Simulation summary

Calculations on NaVN₂ (Fd3̄m, cubic) with HSE03 yield a calculated Eg of 1.12 eV.
With rev-vdW-DF2, we obtain for HfPt₂SSe₅ (Cm, monoclinic) a hole effective mass (harmonic mean over directions) of 0.626 m_e.
With vdW-DF-cx, we obtain for TaNO2F6 (C2/m) (at 1 GPa) a volume of 12.5 Å^3/atom.
With PBEsol, we obtain for WTi₂VO₈ (P2/m, monoclinic) a density of electronic states g(E) within roughly 0.4 eV on either side of the Fermi level of 0.465 states/eV per atom, a spin polarisation in the vicinity of the Fermi level of 43.84 % and a highest spin moment of any atom of 1.479 μB.
Calculations on In₂Ga₂AlSb₅ (C2, monoclinic) with HSE06 yield a volume of 31.3 Å^3/atom.
Calculations on Fe₃Co₂ (I4/mmm, tetragonal) with MN15-L yield a net magnetic moment μ of 2.44 μB/atom.
Measurements on MgGeO3 (Pbca) find an optical gap of 5.68 eV (polycrystal, 295 K, diffuse reflectance). With r2SCANh, we obtain for perovskite MgGeO3 (Pnma) a calculated smallest valence-to-conduction band gap at the same k-point of 4.775 eV and a median photon energy of the optical transitions of 12.40 eV.
With HSE06+D3, we obtain for AlInSi₂Te₆ (P312, trigonal) a volume of 30.4 Å^3/atom.
When C50H60N4S2 (P-1) at ambient pressure is measured, the volume is 9.71 Å³/atom (293 K, diffraction). With rVV10, we obtain for C₅₀H₆₀N₄S₂ (P1̄, triclinic) (at 4 GPa) (remark: doubtful: the cell isn't fully relaxed) a volume of 7.6 Å^3/atom.
With r2SCAN, we obtain for ZrCoGe (Pnma, orthorhombic) (+2% uniaxial strain along [010]) a density of electronic states g(E) within roughly 0.4 eV on either side of the Fermi level of 0.688 states/eV per atom, an E_strain of 3.948 meV atom⁻¹ and an axial stress under uniaxial loading (tensile positive) of 3.883 GPa.
Measurements on unstrained Cu2ZnGeS4 (Pmn21) find a smallest direct gap of 2.38 eV (300 K, electrolyte electroreflectance). Calculations on wurtzite-stannite Cu₂ZnGeS₄ (+1.6% uniaxial strain along [010]) with TASK yield a calculated smallest valence-to-conduction band gap at the same k-point of 1.388 eV.
With HSE03, we obtain for RuIr₃ (Pm3̄m, cubic) (on the lattice of ZrIr3) a calculated Eg of 0.00 eV.
With r2SCAN, we obtain for Li₂InGaSe₄ (I4̄2m, tetragonal) a hole effective mass (harmonic mean over directions) of 0.470 m_e, a Hill shear modulus of 12.15 GPa, a Young's modulus (Voigt–Reuss–Hill average) of 29.48 GPa, a Poisson's ratio (Voigt–Reuss–Hill average) of 0.213 and a polycrystalline longitudinal sound velocity of 2.777 km s⁻¹.
Calculations on Ba₂CaSe₂F₂ (P4̄m2, tetragonal) with r2SCAN (remark: doubtful) yield a hole effective mass (harmonic mean over directions) of 1.159 m_e.
As measured, Si3N4 (amorphous) has an electron mass of 0.5 m_e (film, approximate value). Calculations on alpha-Si₃N₄ (+3.6% shear strain between [0001] and [11-20]) with r2SCAN yield a conduction-band effective mass of 0.67 m_e.
With SevenNet-0+D3(BJ) (machine-learned potential), we obtain for C₂₂H₁₅I₂O₆P (P1, triclinic) a Hill shear modulus of 6.40 GPa, a Young's modulus (Voigt–Reuss–Hill average) of 16.59 GPa and a Poisson's ratio (Voigt–Reuss–Hill average) of 0.295.
With r2SCAN, we obtain for Pd₄In₃Sb (Cmmm, orthorhombic) (on the lattice of Au4In3Sb) an avg. NN distance rNN of 2.824 angstrom and an average Pd-site bond length (6 nearest neighbors) of 2.843 angstrom.
In the lab, TiC (Fm-3m) shows a shear modulus of 193 GPa (298 K), a Young's modulus of 448 GPa (298 K), a C11 of 500 GPa (NaCl structure), a C12 of 113 GPa, a C44 of 175 GPa (NaCl structure) and a Poisson's ratio of 0.19 (bulk value). With GFN1-xTB (tight binding), we obtain for rock salt TiC (Fm3̄m, cubic) a Hill shear modulus of 140.0 GPa, a Young's modulus (Voigt–Reuss–Hill average) of 358.7 GPa, an elastic stiffness constant C11 of 463.1 GPa, an elastic stiffness constant C12 of 177.4 GPa, an elastic stiffness constant C44 of 138.2 GPa and a Poisson's ratio (Voigt–Reuss–Hill average) of 0.281.
With HSEsol, we obtain for ScBiO₃ (Cc, monoclinic) a calculated Eg of 3.70 eV.
Experiment gives CF4 (C2/c) at ambient pressure a volume of 13.28 Å³/atom (diffraction). Calculations on α-CF₄ (C2/c, monoclinic) (at 1 GPa) with r2SCAN+D3(BJ) yield a volume of 11.5 Å^3/atom.
With HSE06+D3(BJ), we obtain for HfVSn₂S₈ (P3m1, trigonal) (spins ferromagnetic) a formation enthalpy of -1.02 eV atom⁻¹.
With HSE06, we obtain for FePd5Sb (P4/mmm) (-2.25% uniaxial strain along [110], other dimensions held) a calculated Eg of 0.00 eV.
Calculations on Fr₉Bi₂Sb (Immm, orthorhombic) (-2.25% biaxial strain in the (010) plane, other dimensions held) with HSE06 yield a calculated Eg of 0.28 eV.
With r2SCAN, we obtain for Cu₃IrGa₈ (Pm3̄m, cubic) a bulk modulus B of 103 GPa.